Calculated properties

sodium zinc antimonide (NaZnSb) (P63/mmc, No. 194) was studied in PET-MAD-S 1.6 (machine-learned potential), where its lowest q = 0 optical phonon frequency ν_opt (minus sign if imaginary) equals -31.54 1/cm. Within PBEsol, B6Cr3Mo2W (C2, No. 5) is found to have a lowest q = 0 optical phonon frequency ν_opt (minus sign if imaginary) of 180.0 1/cm. AlGaSe4Y6 (C2/m, No. 12) (under biaxial strain of +0.5% in the (001) plane) was studied in PBEsol, where its lowest q = 0 optical phonon frequency ν_opt (minus sign if imaginary) equals 81.26 1/cm. Cl3HHg (P-1, No. 2) (at 3 GPa) was studied in r2SCAN+D3(BJ), where its lowest q = 0 optical phonon frequency ν_opt (minus sign if imaginary) equals 21.98 1/cm. Within PET-OMat-S (machine-learned potential), NiPt (P4/mmm) (on the lattice of RuPt) is found to have a lowest q = 0 optical phonon frequency ν_opt (minus sign if imaginary) of 125.3 1/cm. Within r2SCAN, IrNiCu (I4mm) (at 5 GPa) is found to have a lowest q = 0 optical phonon frequency ν_opt (minus sign if imaginary) of 146.7 1/cm. ordered ZnGa0.5Al0.5 (C2/m, No. 12) (at 8 GPa) was studied in r2SCAN, where its lowest q = 0 optical phonon frequency ν_opt (minus sign if imaginary) equals 86.23 1/cm. Within PET-OMAD-S (machine-learned potential), GaIr2Mg (P4/mmm, No. 123) (under biaxial strain of -1.5% in the (100) plane) is found to have a lowest q = 0 optical phonon frequency ν_opt (minus sign if imaginary) of 80.33 1/cm. Within HSE12, K2Li2Se4Ti (C2/m, No. 12) is found to have a lowest q = 0 optical phonon frequency ν_opt (minus sign if imaginary) of -59.99 1/cm. beta-WB (Cmcm) (+0.5% uniaxial strain along [001]) was studied in HSE06, where its lowest q = 0 optical phonon frequency ν_opt (minus sign if imaginary) equals 161.6 1/cm. Within r2SCAN, chalcopyrite silver gallium diselenide is found to have a lowest q = 0 optical phonon frequency ν_opt (minus sign if imaginary) of 24.83 1/cm, a direction-averaged lattice contribution to the thermal conductivity at 300 K of 1.005 W m⁻¹ K⁻¹, a phonon thermal conductivity κph in the plane normal to c at 300 K of 1.054 W m⁻¹ K⁻¹, a phonon thermal conductivity along the c-axis at 300 K of 0.906 W m⁻¹ K⁻¹ and a directionally averaged lattice thermal conductivity at 300 K without isotope scattering of 1.011 W m⁻¹ K⁻¹. Experimentally, it has a thermal conductivity of 1.1 W/(m K) (295 K, earlier value), a thermal conductivity of 1.1 W/(m K) (single crystal, in the basal plane) and a thermal conductivity of 1 W/(m K) (single crystal, along c). Within SevenNet-l3i5 (machine-learned potential), B4V3 (Immm, No. 71) is found to have a lowest q = 0 optical phonon frequency ν_opt (minus sign if imaginary) of 166.8 1/cm. Within PBEsol, Ba2O6SSr (Fm-3m, No. 225) is found to have a lowest q = 0 optical phonon frequency ν_opt (minus sign if imaginary) of 113.1 1/cm, an average ε∞ of 4.197, a long-wavelength refractive index n∞ averaged over polarisation directions of 2.049 and a birefringence (ne − no) of 0.000. CdO2Sr (R-3m, No. 166) was studied in LDA, where its lowest q = 0 optical phonon frequency ν_opt (minus sign if imaginary) equals 102.9 1/cm. Within SOGGA, CaGaN3Sr2 (P4/mmm, No. 123) ([110], [001] shear strain component = +5.4%) is found to have a lowest q = 0 optical phonon frequency ν_opt (minus sign if imaginary) of 66.95 1/cm. Fe2HfMn2Si4Zr (C222, No. 21) was studied in r2SCAN, where its lowest q = 0 optical phonon frequency ν_opt (minus sign if imaginary) equals 110.9 1/cm. Within HSE06, ordered MnIn0.5Al0.5 (P4/mmm, No. 123) (fixed Mn2InGa cell) (remark: doubtful) is found to have a lowest q = 0 optical phonon frequency ν_opt (minus sign if imaginary) of 87.60 1/cm. D022 Pt3V (I4/mmm, No. 139) was studied in PET-OMat-S (machine-learned potential), where its lowest q = 0 optical phonon frequency ν_opt (minus sign if imaginary) equals 101.1 1/cm. LiAl2S3I (Cm) was studied in PBEsol, where its lowest q = 0 optical phonon frequency ν_opt (minus sign if imaginary) equals 36.34 1/cm, its average ε∞ equals 4.590 and its long-wavelength refractive index n∞ averaged over polarisation directions equals 2.142. Within r2SCAN, Au2In2Sb (P-3m1, No. 164) (-3% uniaxial strain parallel to [11-20]) is found to have a lowest q = 0 optical phonon frequency ν_opt (minus sign if imaginary) of 47.36 1/cm. Within PET-OMAD-S+D3(BJ) (machine-learned potential), Na2InGaH4 (Amm2) is found to have a lowest q = 0 optical phonon frequency ν_opt (minus sign if imaginary) of 56.65 1/cm. Ca3F2Ge (Cmcm, No. 63) was studied in PBEsol, where its lowest q = 0 optical phonon frequency ν_opt (minus sign if imaginary) equals 60.61 1/cm. Ag2CdGeSe3Te (Cm) (+1.6% biaxial strain in the (010) plane, other dimensions held) was studied in PET-OMat-S (machine-learned potential), where its lowest q = 0 optical phonon frequency ν_opt (minus sign if imaginary) equals 29.45 1/cm. distrontium copper trioxide (Sr2CuO3) (Immm, No. 71) (under biaxial strain of -1% in the (010) plane) was studied in HSE06, where its lowest q = 0 optical phonon frequency ν_opt (minus sign if imaginary) equals 119.5 1/cm.